When MnO (Fm-3m) is measured, the volume is 10.99 Å³/atom (diffraction). r²SCAN+U gives orthorhombic MnO (manganous oxide) in Iba2 an atomic volume of 13.9 A^3/atom.